Calculated properties

| compound | symmetry | system | method | remark | result | experimental value |
|---|---|---|---|---|---|---|
| HfPd | No. 221 | - | DFT-r2SCAN | - | density of states within about 0.2 eV of the Fermi level 0.831 states/eV per atom; mean Fermi velocity 5.878 10⁵ m/s | - |
| ferroelectric orthorhombic hafnium(IV) oxide | - | - | DFT-PBEsol | - | mean electron mass 1.82 m_e | - |
| HfSnO4 | No. 115 | - | DFT (LDA) | - | mean electronic relative permittivity 5.250; long-wavelength refractive index (mean over directions) 2.291; birefringence (extraordinary less ordinary index) -0.061 | - |
| TiW3Al2C2 | No. 164 | P-3m1 configuration, 0% heteroatomic pairs | DFT-PBEsol | - | computed band gap 0.00 eV | - |
| MnHI | No. 194 | - | BLYP | doubtful: it includes the strain energy of another functional's geometry | energy of formation -0.05 eV/atom | - |
| GeSc2Te4 | - | sheet | DFT-PBE | - | electron affinity 4.48 eV | - |
| La3AgSiS7 | No. 173 | -2.25% strain applied along the [0001] axis | PET-OMat-S (machine-learned potential) | - | volume 23.0 Å³/atom | unstrained La3AgSiS7 (P63): volume = 22.67 Å³/atom (293 K, diffraction) |
| Mo2CuCo | No. 156 | - | DFT-r2SCAN | doubtful: the average over energy may be far from the value at the Fermi level itself, and can even change the other way | density of states within about 0.2 eV of the Fermi level 0.703 states/eV per atom | - |
| CoFeB | No. 46 | (001)-plane biaxial strain: +0.8% | DFT-PBEsol | - | computed band gap 0.00 eV | - |
| In2Ga2AlSb5 | No. 160 | - | DFT-PBE | - | energy of formation -0.12 eV/atom | - |
| GaTe (gallium monotelluride) | - | sheet | DFT (LDA) | - | lowest optical phonon at the zone centre (negative if imaginary) 46.83 cm⁻¹ | - |
| Ti2N2O | No. 36 | (010)-plane biaxial strain: -0.75% | DFT-PBEsol | doubtful | hole mass (harmonic mean over directions) 1.878 m_e | - |
| Ge2SbInTe5 | P3m1 | - | rVV10 | - | density of states within about 0.4 eV of the Fermi level 0.284 states/eV per atom | - |
| Pb3HfTi2O9 | P4mm | - | SevenNet-0 (machine-learned potential) | - | energy of formation -2.43 eV/atom | - |
| CuGaO2 (copper(I) gallium oxide) | No. 166 | fixed CuInO2 cell | DFT-r2SCAN | - | mean distance to the nearest neighbour 1.970 Å; mean distance from the Ga site to its 6 nearest neighbours 2.144 Å | - |
| MgZnSn2O6 | No. 6 | +1% strain applied along the [010] axis | vdW-DF | - | mean electron mass 0.18 m_e | - |
| CdZnSn2O6 | No. 146 | sheared by +3% between the [11-20] and [0001] axes | MACE-MPA-0 (machine-learned potential) | - | energy relative to the unstrained cell 0.627 meV/atom; shear stress 0.528 GPa | - |
| NiIn3 | Pm-3m | - | DFT-PBE | - | density of states within about 0.2 eV of the Fermi level 0.503 states/eV per atom; mean Fermi velocity 8.369 10⁵ m/s | - |
| PtNiGe | No. 156 | - | PET-OMat-S (machine-learned potential) | - | elastic constant C44 33.07 GPa; Poisson's ratio (Hill average) 0.384; longitudinal speed of sound in a polycrystal 3.927 km/s; transverse speed of sound in a polycrystal 1.702 km/s; elastic Debye temperature 234.4 K | - |
| Ba3CaSb2O | No. 123 | - | DFT-PBE | doubtful | density of states within about 0.2 eV of the Fermi level 0.161 states/eV per atom | - |
| AsF5 (arsenic(V) fluoride) | No. 87 | - | PBE+D3(BJ) | - | density 3.429 g/cm³; mean distance to the nearest neighbour 1.762 Å; lattice constant c 3.856 Å; mean distance from the As site to its 6 nearest neighbours 1.795 Å | - |
| SiC | P3m1 | - | GW (G0W0@PBE) | - | computed smallest direct gap 3.813 eV | SiC (3C, F-43m): smallest direct gap = 6.0 eV (298 K) |
| BiAlO3 | No. 140 | - | DFT-PBEsol | - | volume 10.7 Å³/atom | - |
| Sc2Ga2AlN5 | No. 12 | - | DFT-PBEsol | - | mean electron mass 0.47 m_e | - |